Computed values

Task: estimate the PET-MAD-S 1.6 (machine-learned potential) result for TiO$_{2}$(B) [C2/m, monoclinic] (uniaxial [010] strain of +1.5%).
Answer: mean atomic volume 11.9 Å^3/atom
Experimentally, unstrained TiO2 (P42/mnm) has a volume of 10.40 Å³/atom (diffraction).

Q: What does GGA-PBE give for Mn$_{3}$Zn$_{2}$C [P4$_{1}$32, cubic]?
A: The mean atomic volume is 11.1 Å^3/atom.

Q: What does r2SCAN meta-GGA give for powellite (CaMoO$_{4}$) ((001) plane strained biaxially by -0.5%)?
A: The mean atomic volume is 12.9 Å^3/atom.
Experiment gives unstrained CaMoO4 (I41/a) a volume of 12.99 Å³/atom (298 K, diffraction).

Q: What does DFT-LDA give for AuAlS$_{2}$ [P$\bar{3}$m1, trigonal]?
A: The mean atomic volume is 16.7 Å^3/atom.

Task: estimate the GGA-PBE result for AgC6 [P6/mmm].
Answer: mean atomic volume 14.6 Å^3/atom

Q: What does r2SCAN meta-GGA give for YAlO$_{3}$ [R32, rhombohedral] ((0001) plane strained biaxially by -1%)?
A: The mean atomic volume is 11.2 Å^3/atom.
In the lab, unstrained YAlO3 (P63/mmc) shows a volume of 12.34 Å³/atom (diffraction).

Q: What does MACE-MPA-0+D3(BJ) (machine-learned potential) give for CoSbS [P2$_{1}$3, cubic]?
A: The mean atomic volume is 16.1 Å^3/atom.
Measurements on CoSbS (Pmn21) find a volume of 17.15 Å³/atom (diffraction).

Task: estimate the GFN1-xTB (tight binding) result for B$_{6}$N$_{5}$P [P$\bar{6}$2m, hexagonal] (external pressure of 3 GPa).
Answer: mean atomic volume 9.0 Å^3/atom

Task: estimate the optB88-vdW result for TaAs [I41md].
Answer: mean atomic volume 17.8 Å^3/atom

Q: What does GGA-PBE give for GeHf$_{2}$O$_{6}$ [C2, monoclinic] ((100) plane strained biaxially by +1.2%)?
A: The mean atomic volume is 21.7 Å^3/atom.

Task: estimate the GGA-PBEsol result for Ga$_{4}$Al$_{2}$PAs$_{5}$ [Cm, monoclinic] ((100) plane strained biaxially by -1.5%).
Answer: mean atomic volume 21.8 Å^3/atom

Task: estimate the DFT-LDA result for Ga$_{4}$AlP$_{2}$Sb$_{3}$ [R3m, rhombohedral].
Answer: mean atomic volume 24.6 Å^3/atom

Task: estimate the GGA-PBEsol result for IrCuAl6 [P-6m2].
Answer: mean atomic volume 15.3 Å^3/atom

Q: What does MACE-MPA-0 (machine-learned potential) give for HfSnO$_{4}$ [P2$_{1}$2$_{1}$2, orthorhombic]?
A: The mean atomic volume is 12.4 Å^3/atom.

Q: What does r2SCAN meta-GGA give for SnSi7C8 [P3m1] (-1.6% biaxial strain in the (0001) plane)?
A: The mean atomic volume is 10.7 Å^3/atom.

Task: estimate the MACE-MPA-0 (machine-learned potential) result for CaPbTi$_{2}$O$_{6}$ [P4/mmm, tetragonal].
Answer: mean atomic volume 12.1 Å^3/atom

Task: estimate the DFT-LDA result for SbFeO$_{3}$ [R3c, rhombohedral] (FM ordering).
Answer: mean atomic volume 10.9 Å^3/atom

Q: What does rev-vdW-DF2 give for IrTe$_{2}$ [P$\bar{3}$m1, trigonal]?
A: The mean atomic volume is 25.7 Å^3/atom.
Experimentally, IrTe2 (C2) has a volume of 23.77 Å³/atom (100 K, diffraction).

Task: estimate the GGA-PBEsol result for Cd5ZnP2BiAs [Amm2].
Answer: mean atomic volume 24.7 Å^3/atom

Task: estimate the GFN1-xTB (tight binding) result for InGa3N4 [P3m1].
Answer: mean atomic volume 13.9 Å^3/atom

Task: estimate the GGA-PBEsol result for VP$_{2}$ [C2/m, monoclinic].
Answer: mean atomic volume 13.4 Å^3/atom

Task: estimate the GGA-PBEsol result for ThGeTe [I4/mmm, tetragonal].
Answer: mean atomic volume 26.3 Å^3/atom

Task: estimate the GGA-PBE result for In$_{2}$GaAlO$_{4}$ [P$\bar{3}$m1, trigonal].
Answer: mean atomic volume 12.7 Å^3/atom

Task: estimate the GGA-PBE result for MgO$_{2}$ [P4$_{2}$/mnm, tetragonal].
Answer: mean atomic volume 11.8 Å^3/atom

Q: What does rev-vdW-DF2 give for TiMo$_{2}$WTe$_{8}$ [Pmm2, orthorhombic] ((010) plane strained biaxially by +3%)?
A: The mean atomic volume is 26.6 Å^3/atom.

Q: What does RPBE give for Sn2ZrTiO6 [Amm2]?
A: The mean atomic volume is 15.4 Å^3/atom.

Q: What does GGA-PBEsol give for Sn$_{4}$C$_{3}$Ge [P3m1, trigonal]?
A: The mean atomic volume is 18.5 Å^3/atom.

Q: What does GGA-PBE give for ScGa$_{2}$AlO$_{6}$ [R3, rhombohedral]?
A: The mean atomic volume is 10.2 Å^3/atom.

Task: estimate the SevenNet-l3i5 (machine-learned potential) result for Al$_{2}$AsSb [P$\bar{4}$m2, tetragonal].
Answer: mean atomic volume 27.2 Å^3/atom

Task: estimate the GGA-PBE result for Ge$_{2}$SeTe [R$\bar{3}$m, rhombohedral].
Answer: mean atomic volume 25.1 Å^3/atom

Task: estimate the optB86b-vdW result for Bh CoPt [P-6m2].
Answer: mean atomic volume 13.4 Å^3/atom
In experiments on CoPt (P4/mmm), the volume is 13.34 Å³/atom (diffraction).

Task: estimate the GGA-PBE result for B20 CoGe [P213] (at 5 GPa).
Answer: mean atomic volume 12.1 Å^3/atom